Calculated properties

- ordered In0.5Al0.5P0.5As0.5 (Pmm2, orthorhombic), using the InGaPAs cell parameters: MACE-MPA-0 (machine-learned potential) modulus of rigidity (Hill average) 30.86 GPa, modulus of elasticity (Hill average) 80.45 GPa
- ZrTi5N4O6 (Cm): GGA-PBE directional harmonic mean hole mass ⟨1/m_h*⟩⁻¹ 0.885 m_0
- Ge3Si11 (Imm2, orthorhombic), pressure: 6 GPa: r²SCAN+rVV10 V/N 19.4 Å^3/atom
- YScAl2N4 (Pmm2): GGA-PBE a-axis length 3.079 angstrom, b-axis lattice constant 4.592 angstrom, lattice parameter c 6.189 angstrom, density ρ 4.627 g/cm^3, average nearest-neighbour interatomic distance 2.112 angstrom, min. N–1NN distance 2.032 angstrom
- InGa2N3 (P63mc): GGA-PBEsol bulk modulus B_0 164 GPa
- vacancy-ordered double perovskite cesium hexachloroplumbate(IV), +1.5% uniaxial strain parallel to [111]: HSE06@PBE theoretical smallest valence-to-conduction band gap at the same k-point 2.557 eV
- ordered Ge0.875Sn0.125 (Amm2, orthorhombic): GFN1-xTB (tight binding) electronic DOS in a window of about ±0.2 eV centered on the Fermi energy 0.029 states/eV per atom
- Y2Zr2O7 (yttrium zirconate) (Fd-3m, cubic), -0.8% biaxial strain parallel to (001): GGA-PBEsol (remark: doubtful) directional harmonic mean hole mass ⟨1/m_h*⟩⁻¹ 0.823 m_0
- Zn2AsI (R3m, rhombohedral), +1% biaxial strain parallel to (0001): PET-OMat-S (machine-learned potential) (remark: doubtful: it relaxed to a cell whose proportions differ from the given one's by over 8%) ΔE vs. the undeformed cell 1.827 meV/atom, average in-plane normal stress (+ tensile, − compressive) 0.923 GPa
- La2ZrTiO7 (Cmc21, orthorhombic), +1% uniaxial strain parallel to [100]: GGA-PBEsol a-axis length 4.029 angstrom, b-axis lattice constant 26.91 angstrom, lattice parameter c 5.517 angstrom, density ρ 5.873 g/cm^3, average nearest-neighbour interatomic distance 2.051 angstrom, min. Ti–1NN distance 1.811 angstrom
- FeNiB2 (Pmn21, orthorhombic), -1% biaxial strain parallel to (001): GGA-PBEsol V/N 7.6 Å^3/atom
- HfNi2Si2 (I4/mmm, tetragonal), -2.4% biaxial strain parallel to (001): PBE+SOC electronic DOS in a window of about ±0.2 eV centered on the Fermi energy 0.609 states/eV per atom
- InB2N3 (P3m1, trigonal): GGA-PBEsol density ρ 5.706 g/cm^3, average nearest-neighbour interatomic distance 1.623 angstrom, a-axis length 2.847 angstrom, lattice parameter c 14.80 angstrom, mean bond length between the In site and its 4 nearest neighbours 2.059 angstrom
- fluorite-type PtSn2: GGA-PBE (remark: doubtful) mean Fermi speed 8.879 10⁵ m/s
- Fe4Co3Pt (Cmmm), +1% uniaxial strain along [010]: GGA-PBEsol a-axis length 6.305 angstrom, b-axis lattice constant 7.773 angstrom, lattice parameter c 3.818 angstrom, density ρ 10.57 g/cm^3, average nearest-neighbour interatomic distance 2.441 angstrom, min. Fe–1NN distance 2.385 angstrom
- ordered In0.5Ga0.5P0.5Sb0.5 (Pmm2, orthorhombic), +2% equibiaxial strain in (001), other strain components zero: GGA-PBEsol (remark: without LO-TO splitting) top zone-centre optical mode 285 1/cm
- LaIn2Sn (P4/mmm, tetragonal): PET-MAD-S 1.6 (machine-learned potential) (remark: without LO-TO splitting) top zone-centre optical mode 130 1/cm
- BaMg4 (I4/mmm, tetragonal), using the BaAl4 cell parameters: GGA-PBEsol average nearest-neighbour interatomic distance 2.817 angstrom, Mg-site bond distance averaged over the first neighbor shell 2.703 angstrom
- LaLuO3 (lanthanum lutetium oxide) (P3m1, trigonal), +1.5% uniaxial strain parallel to [11-20]: PET-OMat-S (machine-learned potential) (remark: without LO-TO splitting) top zone-centre optical mode 516 1/cm
- Ba2TiVO6 (C2/c): PBE+U maximum local spin moment 1.010 μB
- ordered WS0.5Se1.5 (P3m1, trigonal): PBE0@PBE theoretical electronic band gap 1.87 eV
- tetrataenite (NiFe): CHGNet 0.3.0 (machine-learned potential) (remark: without LO-TO splitting) top zone-centre optical mode 155 1/cm
- InBP2 (P-4m2), +1% biaxial strain in the (001) plane: PBE+D4 (remark: without LO-TO splitting) top zone-centre optical mode 635 1/cm
- PbSiO3 (lead metasilicate) (Pm-3m, cubic), +0.8% biaxial strain parallel to (111): GGA-PBE lowest zone-center optical phonon frequency (negative if imaginary) 84.85 1/cm, mean high-frequency relative permittivity 5.971, static refractive index n(0) averaged over directions 2.443, n_e − n_o 0.001; vs experiment: unstrained PbSiO3 (alamosite, P2/c): size of the birefringence = 0.021 (single crystal, at 589 nm); unstrained PbSiO3 (monoclinic): refractive index = 1.961 (at 589 nm, anisotropic crystal)
- ScBiO3 (P63/mmc, hexagonal), pressure: 9 GPa: r²SCAN theoretical electronic band gap 1.91 eV
- ordered MgTe0.25Se0.75 (P-43m, cubic): HSE06@PBE theoretical smallest valence-to-conduction band gap at the same k-point 2.954 eV
- wurtzite GaAs (P63mc), at 1 GPa: GFN1-xTB (tight binding) (remark: without LO-TO splitting) top zone-centre optical mode 224 1/cm; vs experiment: GaAs (P63mc): highest zone-centre phonon = 267 cm⁻¹ (nanostructure, Raman scattering at room temperature)
- SeMoS6 (P4/mmm, tetragonal), pressure: 4 GPa: vdW-DF-C09 (remark: doubtful) electronic DOS in a window of about ±0.2 eV centered on the Fermi energy 0.644 states/eV per atom
- ordered PbS0.5Se0.5 (P21/m, monoclinic), -1.2% uniaxial strain parallel to [001]: GGA-PBE ΔE vs. the undeformed cell 0.648 meV/atom, uniaxial tensile stress (negative in compression) -0.582 GPa
- cubic CaTiO3 (Pm-3m): MS2 (remark: doubtful) directional harmonic mean hole mass ⟨1/m_h*⟩⁻¹ 1.157 m_0
- Ca3MnReSe7 (I4mm, tetragonal): GGA-PBEsol electronic DOS in a window of about ±0.4 eV centered on the Fermi energy 0.512 states/eV per atom, electron spin polarization in an energy window around E_F -6.01 %, maximum local spin moment 3.501 μB
- TiSTe, sheet, on the lattice of HfSTe: r²SCAN+D3(BJ)-ATM (remark: doubtful) conduction band minimum below the vacuum level 4.87 eV